First-principles data

hexagonal Ni6SiGe2 [P-6, hexagonal], on the lattice of Pd6SiGe2; PBEsol (remark: doubtful); near-Fermi-level density of states (DOS, window half-width ≈ 0.2 eV): 0.403 states/eV per atom
L12 Ni3Fe [Pm-3m]; vdW-DF-C09; near-Fermi-level density of states (DOS, window half-width ≈ 0.2 eV): 0.745 states/eV per atom; average band velocity magnitude at EF: 2.965 10⁵ m/s; spin polarisation near the Fermi level: -57.63 %; Voigt–Reuss–Hill shear modulus: 100.3 GPa; VRH-averaged elastic modulus E: 261.5 GPa; second-order elastic constant C11: 302.0 GPa [measured: C11 250.8 GPa (rectangular parallelepiped resonance)]
fcc palladium; PBEsol; near-Fermi-level density of states (DOS, window half-width ≈ 0.2 eV): 2.122 states/eV per atom; average band velocity magnitude at EF: 2.970 10⁵ m/s; Voigt–Reuss–Hill shear modulus: 53.87 GPa; VRH-averaged elastic modulus E: 148.6 GPa; second-order elastic constant C11: 246.9 GPa; second-order elastic constant C12: 184.7 GPa [measured: shear modulus 48 GPa (polycrystal, 298 K), Young's modulus 123 GPa (polycrystal, 293 K), C11 227.1 GPa (single crystal, 300 K), C12 176.1 GPa (fcc, 0 K)]
monoclinic CoNiB2 [P2_1/m, monoclinic], -2.4% uniaxial strain along [001], other dimensions held; PBEsol; near-Fermi-level density of states (DOS, window half-width ≈ 0.2 eV): 0.450 states/eV per atom; σ_uniaxial (tensile > 0): -12.95 GPa
rhombohedral TaWCSi [R3m, rhombohedral], -2% biaxial strain in the (0001) plane; PBE; near-Fermi-level density of states (DOS, window half-width ≈ 0.2 eV): 0.747 states/eV per atom; average band velocity magnitude at EF: 4.189 10⁵ m/s; strain energy Es: 7.515 meV per atom; mean biaxial stress (tension positive): -4.149 GPa
monoclinic ordered Sn1.5Si0.5C [Cm, monoclinic]; PBEsol; near-Fermi-level density of states (DOS, window half-width ≈ 0.2 eV): 0.341 states/eV per atom
tetragonal SRO [I4/mcm, tetragonal], -1% biaxial strain in the (001) plane; PBEsol; near-Fermi-level density of states (DOS, window half-width ≈ 0.2 eV): 0.538 states/eV per atom; spin polarisation near the Fermi level: -15.88 %; largest on-site spin moment: 0.837 μ_B; strain energy Es: 2.285 meV per atom; mean biaxial stress (tension positive): -3.108 GPa [measured: unstrained SrRuO3 (Pnma): ordered moment 1.4 μB (for Ru, neutron powder diffraction)]
hexagonal VNbC2 [P-6m2, hexagonal]; LAK; near-Fermi-level density of states (DOS, window half-width ≈ 0.2 eV): 0.271 states/eV per atom
monoclinic Ni2Cu3Al3 [C2/m, monoclinic], +1.5% biaxial strain in the (010) plane; r²SCAN+rVV10; near-Fermi-level density of states (DOS, window half-width ≈ 0.2 eV): 0.323 states/eV per atom
tetragonal Pd5InP [P4/mmm, tetragonal]; r2SCAN; near-Fermi-level density of states (DOS, window half-width ≈ 0.2 eV): 0.160 states/eV per atom
TiTaSi4 [F222], +1.5% uniaxial strain along [100]; AM05; near-Fermi-level density of states (DOS, window half-width ≈ 0.2 eV): 0.253 states/eV per atom
trigonal WMo2 [P-3m1, trigonal]; LDA; near-Fermi-level density of states (DOS, window half-width ≈ 0.2 eV): 0.563 states/eV per atom; average band velocity magnitude at EF: 7.606 10⁵ m/s
trigonal VFeC [P3m1, trigonal], -0.8% uniaxial strain along [0001]; r2SCAN; near-Fermi-level density of states (DOS, window half-width ≈ 0.2 eV): 0.661 states/eV per atom; average band velocity magnitude at EF: 2.803 10⁵ m/s; spin polarisation near the Fermi level: 26.47 %; largest on-site spin moment: 1.813 μ_B
ZrSnTe4, sheet, +2.4% uniaxial strain along a shortest lattice vector; r2SCAN; near-Fermi-level density of states (DOS, window half-width ≈ 0.2 eV): 0.278 states/eV per atom
orthorhombic RuTiS4 [Cmmm, orthorhombic]; r2SCAN; near-Fermi-level density of states (DOS, window half-width ≈ 0.2 eV): 0.553 states/eV per atom
NbMn2Al [Fm-3m], +1% biaxial strain in the (001) plane, other dimensions held; PBE; near-Fermi-level density of states (DOS, window half-width ≈ 0.2 eV): 0.775 states/eV per atom; average band velocity magnitude at EF: 2.231 10⁵ m/s; spin polarisation near the Fermi level: -97.91 %; largest on-site spin moment: 1.196 μ_B; strain energy Es: 3.290 meV per atom; mean biaxial stress (tension positive): 4.190 GPa